Simulation summary

formula	symmetry	case	method	remark	result	lab value
PdSrBr₆	R3̄	-	DFT-LDA	-	effective mass of electrons 1.50 m_0	-
Cd₃Be₃SeTe₅	P3m1	-	GGA-PBEsol	-	compression modulus 49 GPa	-
SnMg₄Se₅	R3̄m	strained +1.12% in shear between [0001] and [112̄0]	r2SCAN meta-GGA	doubtful	effective mass of electrons 0.29 m_0	-
SnZnCu₂S₄	P4̄2m	-	r2SCAN meta-GGA	-	enthalpy of formation -0.58 eV/atom	SnZnCu2S4 (I-4): formation enthalpy = -468 kJ/mol (at 298 K, by reaction calorimetry from simple sulphides)
CdPb₃Se₄	P4/mmm	P4/mmm atomic arrangement	PET-OMat-S (machine-learned potential)	-	V/N 28.6 A^3/atom	-
Al₃Ga₅PSb₇	Pmm2	-	GGA-PBEsol	doubtful: the gap is so narrow that the bands may be inverted	effective mass of electrons 0.12 m_0	-
WV₂SiGe₅	P1	under uniaxial strain of -3.6% in the [010] direction	r2SCAN meta-GGA	-	V/N 14.0 A^3/atom	-
MgAgZn2Te4	Ama2	-	HSE06 hybrid DFT	-	calculated VBM–CBM gap 0.00 eV	-
Au₂Rh₆Hf	Immm	-	PET-MAD-S 1.6 (machine-learned potential)	-	lowest optical-branch frequency at the BZ center (negative for an imaginary mode) 86.55 cm-1	-
AlMn₂B₂ MAB phase	-	under uniaxial strain of -2% in the [001] direction	r2SCAN meta-GGA	-	magnetic moment per atom 0.18 μB per atom	-
GaBi₂S₄Cl	C2/m	at a pressure of 1.5 GPa	r2SCAN meta-GGA	-	V/N 22.3 A^3/atom	-
CHN5Te3	Cc	-	rVV10	without LO-TO splitting	maximum zone-center phonon frequency (no LO-TO splitting) 1841 cm-1	-
NiPt₉Ta₂	P4/mmm	-	GGA-PBEsol	without LO-TO splitting	maximum zone-center phonon frequency (no LO-TO splitting) 191 cm-1	-
AgRh₂Ge	Fm3̄m	-	HSE06 hybrid DFT	-	enthalpy of formation -0.28 eV/atom	-
IrMo₃N	Pm3̄m	-	GGA-PBEsol	-	ρ_calc 12.40 g cm⁻³; mean nearest-neighbour distance 2.190 Å; a 4.044 Å; average of the 2 shortest interatomic distances from the Mo site 2.022 Å	-
In₄AgNi₃	Im3̄m	-	r2SCAN meta-GGA	doubtful	density of states N(E) averaged over approximately EF ± 0.4 eV 0.423 states/eV per atom	-
Ag₃CrTe₄	Ima2	-	PET-OMat-S (machine-learned potential)	-	Voigt–Reuss–Hill shear modulus 6.91 GPa; Young's modulus (Voigt–Reuss–Hill average) 18.38 GPa; max. Γ phonon freq. (computed cell) 244.5 cm-1; total energy with respect to the P4̄3m-ordered phase 52.73 meV per atom; VRH Poisson's ratio 0.331; vL (polycrystal) 2.049 km/s	-
Ni₂SrO₃	Cmmm	-	r2SCAN meta-GGA	-	V/N 12.8 A^3/atom	-
Ag₂MgGeTe₄	P1	-	r2SCAN meta-GGA	-	total energy with respect to the I4̄2m-ordered phase -0.036 meV per atom	-
TaNb2MoC4	Cm	-	GGA-PBEsol	-	lowest optical-branch frequency at the BZ center (negative for an imaginary mode) 83.23 cm-1	-
Ba2BiNbO6	P-1	-	SevenNet-0 (machine-learned potential)	-	Voigt–Reuss–Hill shear modulus 39.23 GPa; Young's modulus (Voigt–Reuss–Hill average) 106.4 GPa; VRH Poisson's ratio 0.356; vL (polycrystal) 5.061 km/s; transverse acoustic velocity vT in polycrystalline form 2.393 km/s; θD from the mean sound velocity 316.2 K	-
NaGaCl3Br	Cm	-1.2% uniaxial strain along [010]	GW (G₀W₀@HSE06)	-	calculated minimum vertical band gap 7.259 eV	-
infinite-layer NiYO₂	P4/mmm	-	GGA-PBEsol	-	transverse acoustic velocity vT in polycrystalline form 3.486 km/s; θD from the mean sound velocity 519.0 K	-
GeO₂	Ama2	-	mBJ	doubtful	reciprocal of the direction-averaged inverse hole effective mass 6.748 m_0	-
Ga6AlBN4As4	P1	-	vdW-DF2	doubtful: this method may have relaxed the cell to another structure than the given one	enthalpy of formation -0.11 eV/atom	-
Co2NiAgAl4	Pmm2	-	HISS	-	magnetic moment per atom 0.35 μB per atom	-
C₂N₂S₂	P2₁2₁2₁	at the lattice parameters of C₂N₂Se₂	HSE06+D3(BJ)	-	calculated VBM–CBM gap 3.85 eV	-
SnSiC2	Pmm2	-	GGA-PBEsol	-	V/N 14.6 A^3/atom	-
VNi2Se6	C2/m	on the lattice of VNi2Te6	r2SCAN+rVV10	-	density of states N(E) averaged over approximately EF ± 0.2 eV 0.448 states/eV per atom; spin polarisation of the electronic states near the Fermi level 39.43 %; largest single-site spin moment (m_max) 1.747 Bohr magnetons	-
Cu₂CaO₂	I4₁/amd	-	GW (G₀W₀@r2SCAN)	-	calculated VBM–CBM gap 1.91 eV	-
Ir₃Co₃Sc₂B₄	P6/mmm	-	r2SCAN meta-GGA	-	V/N 11.7 A^3/atom	-
ZnCr	Pm3̄m	-	GGA-PBEsol	-	ρ_calc 7.247 g cm⁻³; mean nearest-neighbour distance 2.595 Å; a 2.996 Å; average of the 8 shortest interatomic distances from the Zn site 2.595 Å	-